Calculated properties

| crystal | symmetry | system | experimental value | method | remark | result |
|---|---|---|---|---|---|---|
| Co<sub>2</sub>Fe<sub>2</sub>Mn<sub>3</sub> | Fmmm | - | - | WC | - | total magnetic moment per atom 2.28 μB per atom |
| calcite-type CNiO<sub>3</sub> | - | [1-100] axis strained uniaxially by +2% | - | SCAN | not the ground state | total magnetic moment per atom 0.40 μB per atom |
| CO<sub>3</sub>Pb | Pmmn | - | CO3Pb (Pnma): volume 13.50 Å³/atom (diffraction) | r2SCAN+rVV10 | - | average volume per atom 12.0 Å^3/atom |
| Bi<sub>2</sub>CaO<sub>6</sub>Si | R3 | - | - | SevenNet-l3i5 (machine-learned potential) | - | average volume per atom 13.1 Å^3/atom |
| Al<sub>3</sub>Mo<sub>4</sub>Nb | P4/mmm | ε<sub>biax</sub> = -1% in the (100) plane | - | GGA-PBEsol | - | average DOS within approximately ±0.2 eV of the Fermi level 0.617 states/eV per atom; elastic strain energy 4.358 meV/atom; average in-plane normal stress (+ tensile, − compressive) -4.342 GPa |
| AlSc<sub>6</sub>Sn | P4/mmm | shear strain of +4.5% between the [001] and [100] directions | - | GGA-PBEsol | - | calculated E<sub>g</sub> 0.00 eV |
| Ba<sub>3</sub>Ni<sub>2</sub>O<sub>6</sub> | I4/mmm | - | - | r²SCAN | - | a-axis lattice constant 3.903 angstrom; c 21.57 angstrom; density ρ 6.320 g/cm^3; average nearest-neighbor distance ⟨d<sub>NN</sub>⟩ 2.158 angstrom |
| AlSb | Cm | - | AlSb (zincblende, F-43m): formation enthalpy -50.4 kJ/mol, or -0.261 eV/atom (298.15 K) | PBEsol+D3(BJ) | doubtful: it includes the strain energy of another functional's geometry | heat of formation 0.17 eV/atom |
| Mn2Fe5Co | P3m1 | - | - | SevenNet-l3i5 (machine-learned potential) | - | G<sub>VRH</sub> 105.5 GPa; E<sub>Hill</sub> 272.8 GPa; C11 382.8 GPa; C12 206.8 GPa; C13 87.92 GPa; C33 448.2 GPa |
| InPd | Pm-3m | ε<sub>biax</sub> = +2.4% in the (110) plane | - | GAM | - | average DOS within approximately ±0.2 eV of the Fermi level 0.355 states/eV per atom; average Fermi velocity 10.02 10⁵ m/s; elastic strain energy 12.01 meV/atom; average in-plane normal stress (+ tensile, − compressive) 4.464 GPa |
| CoNiSi<sub>2</sub>Ta<sub>2</sub> | R-3m | - | - | GGA-PBEsol | - | C33 283.5 GPa; C44 72.78 GPa; Poisson's ratio ν<sub>H</sub> in the Hill approximation 0.342; longitudinal sound velocity v<sub>l</sub> (polycrystalline) 5.330 km/s; isotropic aggregate V<sub>S</sub> 2.615 km/s; Debye temperature from elastic constants 354.0 K |
| MnRuZn<sub>4</sub> | Immm | - | - | GGA-PBEsol | not the ground state | lowest ω<sub>opt</sub>(Γ) (< 0 if imaginary) 57.90 cm^-1 |